Simulation summary

At the PBE level, zinc-blende cuprous chloride(110) (7.7 Å thick) shows an E$_{vac}$ − E$_{CBM}$ of 3.56 eV.
In the lab, NiFe (P4/mmm) shows a volume of 11.49 Å³/atom (diffraction). According to PBEsol, NiFe in R-3m has a cell volume per atom of 10.8 Å^3/atom.
At the PBEsol level, TiTaC$_2$ in #166 shows a N(E) within ~0.4 eV of E$_F$ of 0.289 states/eV per atom.
At the PBEsol level, the (11$\bar{2}$0) surface of TlBiS$_2$ (thallium bismuth sulfide) in #166 (8.2 Å thick) shows a surface formation energy of 0.34 J/m2.